formula & space group & case & experiment & method & result \\
\hline
Cd2HgZnS4 & Cm & - & - & PET-OMat-S (machine-learned potential) & ΔH$_{f}$ -0.47 eV atom⁻¹ \\
2H-aluminum phosphide & - & +1% axial strain in the [1$\bar{1}$00] direction & - & PBEsol & V/N 20.9 Å3/atom \\
D019 Fe$_{3}$Ga & P6$_{3}$/mmc, hexagonal & - & Fe3Ga (Fm-3m): ordered moment = 1.7 μB (for Fe) & PBE & electronic density of states near the Fermi level (within about 0.2 eV) 0.590 states/eV per atom; spin polarization near the Fermi level -34.68 %; largest on-site spin moment 2.258 Bohr magnetons \\
Li2TaNbO6 & C2/c & - & - & PBE & V/N 12.5 Å3/atom \\